Formula	Space group	Case	Theory	Remark	Result	experiment
GeSiSn	P3m1, trigonal	-3% uniaxial strain along [11-20], other dimensions held	GFN1-xTB (tight binding)	-	energy relative to the unstrained cell 7.407 meV/atom; uniaxial stress, positive in tension -3.010 GPa	-
Si3C	R3m	-	PBE+D3(BJ)	-	volume 14.2 Å³ per atom	-
CoHf2Pt2Si4	Imm2, orthorhombic	-	DFT-PBEsol	-	density of states within about 0.2 eV of the Fermi level 0.536 states/eV per atom	-
MoS2Se2W	Cm, monoclinic	-1.5% biaxial strain in the (100) plane	r2SCAN+rVV10	-	electron effective mass 0.57 electron masses	-
D022 zirconium trialuminide	-	-	DFT-PBE	doubtful	mean Fermi velocity 5.924 10⁵ m/s	-
LuSiGeNbO8	I-4m2	-	MACE-MPA-0 (machine-learned potential)	without LO-TO splitting	highest zone-center phonon 984 cm⁻¹	-
Ag2GeO4Pb	P-3m1, trigonal	at 4 GPa	MACE-MPA-0 (machine-learned potential)	-	volume 14.9 Å³ per atom	-
GaInO6Y2	P-6m2, hexagonal	-	HSE06@PBE	-	theoretical smallest direct gap 4.201 eV	-
MoSSe	-	2D form, +1% biaxial strain in its plane	DFT-PBE	-	lowest optical phonon at the zone centre (negative if imaginary) 198.6 cm⁻¹	-
NbReSSe3	P3m1	-	rev-vdW-DF2	-	density 7.458 g/cm³; mean distance to the nearest neighbour 2.522 Å; lattice constant a 3.378 Å; lattice constant c 12.35 Å; mean distance from the Re site to its 6 nearest neighbours 2.475 Å	-
Co2CuHf	P3m1, trigonal	on the lattice of TiCo2Cu	PW91	-	magnetic moment 0.78 μB per atom	-
TaMoN2	P-3m1	-1.6% biaxial strain in the (10-10) plane	DFT-PBEsol	-	density of states within about 0.2 eV of the Fermi level 0.375 states/eV per atom; mean Fermi velocity 6.242 10⁵ m/s; energy relative to the unstrained cell 12.96 meV/atom; mean in-plane stress, positive in tension -12.22 GPa	-
2H-tungsten ditelluride	P6_3/mmc, hexagonal	-1.5% biaxial strain in the (0001) plane	PBE0@PBE	-	theoretical band gap 1.72 eV	WTe2 (1T', 6-layer polytype): band gap 0.06 eV (quantum spin Hall monolayer on bilayer graphene/6H-SiC, ARPES)
Au2KRb	Fm-3m, cubic	-2.4% biaxial strain in the (001) plane	DFT-PBE	without LO-TO splitting	highest zone-center phonon 100 cm⁻¹	-
GeSi2	P3m1, trigonal	+2% uniaxial strain along [0001]	HSE06@PBE	-	theoretical smallest direct gap 1.995 eV	-
V2SSe3	P3m1	-1% biaxial strain in the (0001) plane	optB86b-vdW	-	magnetic moment 0.27 μB per atom	-
AsGa3PSb	Imm2, orthorhombic	-	PET-MAD-S 1.6 (machine-learned potential)	-	lowest optical phonon at the zone centre (negative if imaginary) 68.02 cm⁻¹	-
GePtW	P-62m, hexagonal	-	DFT-PBE	-	formation energy 0.11 eV per atom	-
potassium molybdate	Fd-3m, cubic	-	PET-OMAD-S (machine-learned potential)	-	volume 17.3 Å³ per atom	K2MoO4 (C2/m): volume 18.21 Å³/atom (diffraction)
AsBaClMn	Cm, monoclinic	+3.6% biaxial strain in the (001) plane	vdW-DF-C09	-	largest spin moment on one atom 4.216 μB; energy relative to the unstrained cell 15.28 meV/atom; mean in-plane stress, positive in tension 2.377 GPa	-
Br2PPbSc	P-6m2, hexagonal	at 4.5 GPa	rVV10	-	volume 30.9 Å³ per atom	-
Al6Pt6W	Cm, monoclinic	-2% biaxial strain in the (001) plane	AM05	-	density of states within about 0.4 eV of the Fermi level 0.420 states/eV per atom	-
MoReS4	-	2D form, +0.8% biaxial strain in its plane	LDA+SOC	-	theoretical band gap 0.00 eV	-
Se4VZr	Pc, monoclinic	+0.8% biaxial strain in the (001) plane	DFT (LDA)	-	theoretical band gap 0.00 eV	-